compound & space group & measured & method & remark & result \\
\hline
Tl2TiF6 & P-3m1 & - & HSE & - & theoretical least direct gap 5.23 eV; theoretical band gap with spin-orbit coupling 5.10 eV; theoretical least direct gap with spin-orbit coupling 5.22 eV \\
Ra2PmRuO6 & Fm-3m & - & r²SCAN & 4f levels left out & theoretical least direct gap 1.13 eV; theoretical band gap with spin-orbit coupling 1.01 eV \\
Ca5NbN5 & Cm & - & HSE & - & theoretical least direct gap 1.60 eV; theoretical band gap with spin-orbit coupling 1.55 eV \\
C2H8Co2O8P2 & P2_1/c & - & HSE & - & theoretical least direct gap 4.72 eV \\
KRaBiTeO6 & P4/nmm & - & r²SCAN & - & theoretical least direct gap 2.91 eV; theoretical band gap with spin-orbit coupling 1.81 eV \\
Tl2PmDyS4 & P2/m & - & r2SCAN+rVV10 & 4f levels left out & theoretical least direct gap 1.83 eV; theoretical band gap with spin-orbit coupling 1.65 eV; theoretical least direct gap with spin-orbit coupling 1.82 eV \\
C6H6AgNO3S & P2_1/c & - & HSE & - & theoretical least direct gap 4.24 eV; theoretical band gap with spin-orbit coupling 4.20 eV \\
LaUTiO6 & P-31c & - & HSE & - & theoretical least direct gap 3.34 eV \\
TlAuVCl6 & P1 & - & r2SCAN+U+rVV10 & - & theoretical least direct gap 0.91 eV; theoretical band gap with spin-orbit coupling 0.66 eV \\
KBa2AsO & P4/mmm & - & HSE & - & theoretical least direct gap 1.00 eV; theoretical band gap with spin-orbit coupling 0.92 eV \\
UO3 & Pm-3m & band gap 2.17 eV (experimental value quoted from Idriss); UO3 (P21): band gap 2.17 eV (experimental value quoted from Idriss) & HSE & - & theoretical least direct gap 3.60 eV; theoretical band gap with spin-orbit coupling 2.39 eV; theoretical least direct gap with spin-orbit coupling 3.09 eV \\
TlCuRhCl6 & C2 & - & r2SCAN+rVV10 & - & theoretical least direct gap 0.42 eV; theoretical band gap with spin-orbit coupling 0.37 eV \\
V2OF5 & P1 & - & HSE & - & theoretical least direct gap 2.93 eV \\
BaLu2F8 & C2/m & - & HSE & - & theoretical least direct gap 9.60 eV; theoretical band gap with spin-orbit coupling 9.41 eV; theoretical least direct gap with spin-orbit coupling 9.57 eV \\
CuAsO4 & I-4 & - & HSE & - & theoretical least direct gap 2.60 eV; theoretical band gap with spin-orbit coupling 2.37 eV \\
Li6GeI8 & Fm-3m & - & HSE & - & theoretical least direct gap 3.64 eV; theoretical band gap with spin-orbit coupling 3.25 eV; theoretical least direct gap with spin-orbit coupling 3.53 eV \\
CsCm2Br6 & P-31m & - & HSE & - & theoretical least direct gap 0.69 eV \\
Na2TmYTe4 & P2/m & - & HSE & 4f levels left out & theoretical least direct gap 1.83 eV; theoretical band gap with spin-orbit coupling 1.53 eV; theoretical least direct gap with spin-orbit coupling 1.53 eV \\
Ba2Ag2CoO2Se2 & I4/mmm & band gap 1.49 eV (optical) & GW (G₀W₀@r2SCAN) & - & theoretical least direct gap 1.78 eV; theoretical band gap with spin-orbit coupling 1.77 eV; quasiparticle weight at valence top 0.65; quasiparticle weight at conduction bottom 0.77 \\
Ga2CrS4 & P-1 & - & HSE & - & theoretical least direct gap 0.90 eV \\
BaCaSn & P4/nmm & - & r²SCAN & - & theoretical least direct gap 0.45 eV; theoretical band gap with spin-orbit coupling 0.34 eV \\
NaAlVF6 & P-31c & - & r2SCAN+U & - & theoretical least direct gap 3.39 eV \\
CuPdRhS4 & Imma & - & HSE & - & theoretical least direct gap 0.72 eV; theoretical band gap with spin-orbit coupling 0.50 eV; theoretical least direct gap with spin-orbit coupling 0.72 eV \\
weberite Sr2Sb2O7 & - & band gap 4.3 eV (orthorhombic, powder, UV-vis diffuse reflectance) & HSE & - & theoretical least direct gap 3.66 eV; theoretical band gap with spin-orbit coupling 3.34 eV; theoretical least direct gap with spin-orbit coupling 3.67 eV \\
CsRa2Nb3O10 & P4/mmm & - & r²SCAN & - & theoretical least direct gap 2.31 eV; theoretical band gap with spin-orbit coupling 1.85 eV \\
Rb3Tl(SeO4)2 & P-3m1 & - & HSE & - & theoretical least direct gap 5.40 eV; theoretical band gap with spin-orbit coupling 4.68 eV; theoretical least direct gap with spin-orbit coupling 5.24 eV \\
Ba5Sb2O2 & P4/mmm & - & HSE & - & theoretical least direct gap 0.87 eV; theoretical band gap with spin-orbit coupling 0.68 eV; theoretical least direct gap with spin-orbit coupling 0.68 eV \\
Ba2InNbO6 & Fm-3m & - & GW (G₀W₀@r2SCAN) & - & theoretical least direct gap 5.53 eV; quasiparticle weight at valence top 0.75; quasiparticle weight at conduction bottom 0.79; theoretical band gap with spin-orbit coupling 5.47 eV; theoretical least direct gap with spin-orbit coupling 5.53 eV \\
Hf3SnO8 & P2 & - & HSE & - & theoretical least direct gap 5.63 eV; theoretical band gap with spin-orbit coupling 5.51 eV; theoretical least direct gap with spin-orbit coupling 5.63 eV \\
RbMnBr3 & P6_3/mmc & - & HSE & - & theoretical least direct gap 4.63 eV \\
SrPu2S4 & Cmcm & - & HSE & - & theoretical least direct gap 1.74 eV \\
Li4PtSiO6 & C2 & - & HSE & - & theoretical least direct gap 4.57 eV; theoretical band gap with spin-orbit coupling 4.33 eV; theoretical least direct gap with spin-orbit coupling 4.44 eV \\